DFT-PBEsol run on MnAlSi (P4/nmm), (001) surface plane, slab thickness = 17.1 Å finished: surface energy = 1.80 J/m2
DFT-r2SCAN run on HfZrAl4 (F-43m), Sc on the Zr site (Sc_Zr), substitution level 1/4 finished: density of states within about 0.4 eV of the Fermi level = 0.346 states/eV per atom
DFT-PBEsol run on CrTi2ZrN4 (R3m), C substituting for N (next to 3 Cr and 3 Ti), 1 in 16 finished: substitution energy = 1.60 eV
DFT-r2SCAN run on hexagonal gadolinium oxysulfide, (10-11) surface plane, slab thickness = 11.8 Å finished: largest spin moment on one atom = 6.923 μB
DFT-r2SCAN run on Cd3HgS3Se (Cm), In on the Hg site (In_Hg), substitution level 1/4 finished: calculated widest gap near the Fermi level = 0.770 eV, calculated gap between filled and empty levels = 0.000 eV
r²SCAN+SOC run on Cu3Au-type Pt3Sn, Y on the Sn site (Y_Sn), substitution level 1/8 finished: substitution energy = -2.58 eV
mBEEF run on PtSeTe (P21/m), (010) surface plane, slab thickness = 3.9 Å finished: calculated band gap = 0.00 eV
DFT-r2SCAN run on Cs2NaTiCl6, (110) film, about 11 Å thick, with F for the outermost Cl finished: largest spin moment on one atom = 0.893 μB
DFT (LDA) run on Sr2Pd3ZnAl2Ga2 (I212121) (remark: doubtful: it includes the strain energy of another functional's geometry) finished: formation energy = -0.63 eV/atom
DFT-HSE06 run on CoFeNiO4 (Imma) finished: largest spin moment on one atom = 3.951 μB
HISS run on α-tellurium dioxide (P41212), (101) surface plane, slab thickness = 4.1 Å finished: calculated band gap = 3.68 eV [expt.: bulk TeO2 (α, P41212): optical gap 3.75 eV]
r²SCAN+rVV10 run on h-BN (P63/mmc), Zn-for-B substitution, 1 in 24 finished: substitution energy = 6.75 eV
PET-OMAD-S (machine-learned potential) run on ScInN2 (Pmc21) finished: shear modulus (Hill average) = 42.16 GPa, Young's modulus (Hill average) = 114.7 GPa, Poisson's ratio (Hill average) = 0.360, longitudinal speed of sound in a polycrystal = 6.042 km/s, transverse speed of sound in a polycrystal = 2.828 km/s, elastic Debye temperature = 386.2 K
DFT (LDA) run on Hf2S (P63/mmc), Te substituting for S, 1 in 8 (remark: doubtful: it includes the strain energy of another functional's geometry) finished: substitution energy = 3.31 eV
DFT-HSE06 run on TiTa2C2 (C2/c) finished: calculated band gap = 0.00 eV
DFT-r2SCAN run on Cd2TaNbO7 (Cm) finished: calculated band gap = 3.79 eV
DFT-PBEsol run on Zr3C2N (P-3m1) finished: lowest optical phonon at the zone centre (negative if imaginary) = 143.7 cm⁻¹
DFT-PBEsol run on CaPtZn3, (110) thin film, t_film ≈ 10 Å, surface ∥ parent {112}_tet finished: density of states within about 0.2 eV of the Fermi level = 0.398 states/eV per atom
r²SCAN+rVV10 run on LuScO3 (Pnma), (001) surface, 10.6 Å film finished: electron affinity = 2.07 eV
DFT-HSE06 run on Y2Sc2CSn2 (I4/mmm), (001) surface plane, slab thickness = 15.5 Å (remark: doubtful: the run may have ended in a false, metastable or unconverged electronic or spin state) finished: electron affinity = 3.01 eV
SevenNet-l3i5 (machine-learned potential) run on Ba2LaRuO6 (Fm-3m) (remark: not the ground state) finished: volume = 16.2 Å³/atom [expt.: Ba2LaRuO6 (P-1): volume 15.59 Å³/atom (diffraction)]
DFT-PBEsol run on TiMn2Al (P4/mmm), neutral Al vacancy, 32-atom cell finished: density of states within about 0.4 eV of the Fermi level = 0.772 states/eV per atom, spin polarisation near the Fermi level = -46.38 %, net spin moment of the cell = 24.97 μB, largest spin moment on one atom = 1.993 μB
MS0 run on LaPd8In2 (P-1) finished: density of states within about 0.4 eV of the Fermi level = 0.434 states/eV per atom
DFT-HSE06 run on stannite copper cadmium tin selenide, Cr on the Cu site (Cr_Cu), substitution level 1/10 finished: calculated widest gap near the Fermi level = 0.329 eV, calculated gap between filled and empty levels = 0.170 eV, net spin moment of the cell = 5 μB, largest spin moment on one atom = 4.118 μB [expt.: undoped Cu2CdSnSe4 (tetragonal, I-42m): band gap 0.89 eV]